Cu<sub>2</sub>PbBaF<sub>8</sub> (No. 97) was studied in hybrid DFT (HSE06), where its calculated band gap equals 4.82 eV.
C<sub>12</sub>H<sub>17</sub>ClN<sub>4</sub>O (No. 2) was studied in hybrid DFT (HSE06), where its calculated band gap equals 4.03 eV.
Within hybrid DFT (HSE06), Cu<sub>7</sub>SrF<sub>12</sub> (No. 204) is found to have a calculated band gap of 0.18 eV.
Within hybrid DFT (HSE06), GeAs<sub>4</sub>Se<sub>7</sub> (No. 164) is found to have a calculated band gap of 0.74 eV.
Au<sub>2</sub>K<sub>2</sub>P<sub>2</sub>Se<sub>6</sub> (No. 12) was studied in hybrid DFT (HSE06), where its calculated band gap equals 1.77 eV. Measurements on it find a band gap of 1.93 eV (powder, 295 K, diffuse reflectance absorption edge).
Within hybrid DFT (HSE06), WCa<sub>2</sub>Na<sub>2</sub>O<sub>6</sub> (No. 12) is found to have a calculated band gap of 4.99 eV.
Within DFT (r2SCAN), SmCu2Si2 (I4/mmm) (remark: 4f levels left out) is found to have a calculated band gap of 0.00 eV.
Within hybrid DFT (HSE06), Fe<sub>6</sub>Ca<sub>2</sub>SrAs<sub>6</sub> (No. 12) is found to have a calculated band gap of 0.09 eV.
Within hybrid DFT (HSE06), Cs<sub>3</sub>SrAs<sub>2</sub>O<sub>8</sub> (No. 12) is found to have a calculated band gap of 2.17 eV.
C<sub>8</sub>H<sub>5</sub>F<sub>3</sub>N<sub>2</sub>O (No. 2) was studied in r2SCAN+rVV10, where its calculated band gap equals 2.65 eV.
Within DFT (r2SCAN), ordered MgIn<sub>0.5</sub>Ga<sub>0.5</sub> (No. 225) is found to have a calculated band gap of 0.00 eV.
Within DFT (r2SCAN), AgCoS2 (R3m) is found to have a calculated band gap of 0.75 eV.